Calculations on Mn2CoSn (space group F-43m) with r2SCAN yield a max. atomic moment of 3.63 μB, a magnetization of 0.00 T, an abs(P(EF)) of 0.0 % and a FM stabilisation energy against the most favourable competing order of -22 meV per magnetic atom. Measurements on it find a saturation moment per atom of 0.745 μB (polycrystal, 5 K, SQUID).
Calculations on AuIrF₈ (space group C2, monoclinic) with PBE yield a max. atomic moment of 0.82 μB, a magnetization of 0.13 T and a FM stabilisation energy against the most favourable competing order of 0.0 meV per magnetic atom.
With r2SCAN+rVV10, we obtain for CsMn4As3 (space group P4/mmm) a max. atomic moment of 3.96 μB, a magnetization of 0.00 T and a FM stabilisation energy against the most favourable competing order of -393 meV per magnetic atom.
With r2SCAN, we obtain for Ba₁₃Ir₂Zn₄ (space group Immm, orthorhombic) a max. atomic moment of 0.26 μB, a magnetization of 0.04 T, an abs(P(EF)) of 2 % and a FM stabilisation energy against the most favourable competing order of 370 meV per magnetic atom.
Calculations on Sc₄FeOsTl₂ (space group P4/mmm, tetragonal) with r2SCAN yield a max. atomic moment of 2.37 μB, a magnetization of 0.08 T, an abs(P(EF)) of 14 % and a FM stabilisation energy against the most favourable competing order of 13 meV per magnetic atom.
Calculations on Mn₇Cl₁₂ (space group R3̄, rhombohedral) with r2SCAN yield a max. atomic moment of 4.44 μB, a magnetization of 0.00 T and a FM stabilisation energy against the most favourable competing order of -69 meV per magnetic atom.
With r2SCAN, we obtain for NaLa₂MnS₅ (space group I4/mcm, tetragonal) a max. atomic moment of 3.55 μB, a magnetization of 0.21 T, an abs(P(EF)) of 100 % and a FM stabilisation energy against the most favourable competing order of 7 meV per magnetic atom.
Calculations on trirutile Ta₂VO₆ with PBE yield a max. atomic moment of 1.89 μB, a magnetization of 0.00 T and a FM stabilisation energy against the most favourable competing order of -33 meV per magnetic atom.
With r2SCAN, we obtain for Lu₂U₄O₁₃ (space group C2/m, monoclinic) a max. atomic moment of 0.88 μB, a magnetization of 0.00 T and a FM stabilisation energy against the most favourable competing order of -5 meV per magnetic atom.
With r2SCAN+U+rVV10, we obtain for MnHfF₆ (space group Fm3̄m, cubic) a max. atomic moment of 4.27 μB, a magnetization of 0.00 T and a FM stabilisation energy against the most favourable competing order of -1 meV per magnetic atom.
Calculations on LiCoP3O9 (space group P1) with r2SCAN+U (remark: the magnetic order is undecided) yield a max. atomic moment of 2.65 μB and a magnetization of 0.23 T.
Calculations on Na2La3Fe3O12 (space group P1) with r2SCAN+U yield a max. atomic moment of 3.56 μB, a magnetization of 0.54 T, an abs(P(EF)) of 100 % and a FM stabilisation energy against the most favourable competing order of 20 meV per magnetic atom.
Calculations on ReCl4 (space group Pm-3m) with r2SCAN yield a max. atomic moment of 1.29 μB, a magnetization of 0.00 T, an abs(P(EF)) of 0.0 % and a FM stabilisation energy against the most favourable competing order of -133.8 meV per magnetic atom.
With r2SCAN, we obtain for Ba₄Cu₃SnO₉ (space group Pm3̄n, cubic) a max. atomic moment of 0.50 μB, a magnetization of 0.00 T and a FM stabilisation energy against the most favourable competing order of -74 meV per magnetic atom.
Calculations on KNiPO4·3H2O (space group P3) with r2SCAN+U+rVV10 yield a max. atomic moment of 1.74 μB, a magnetization of 0.00 T and a FM stabilisation energy against the most favourable competing order of -1 meV per magnetic atom.
Calculations on UB₄ (space group P4/mbm, tetragonal) with r2SCAN yield a max. atomic moment of 1.85 μB, a magnetization of 0.00 T, an abs(P(EF)) of 0.0 % and a FM stabilisation energy against the most favourable competing order of -47 meV per magnetic atom.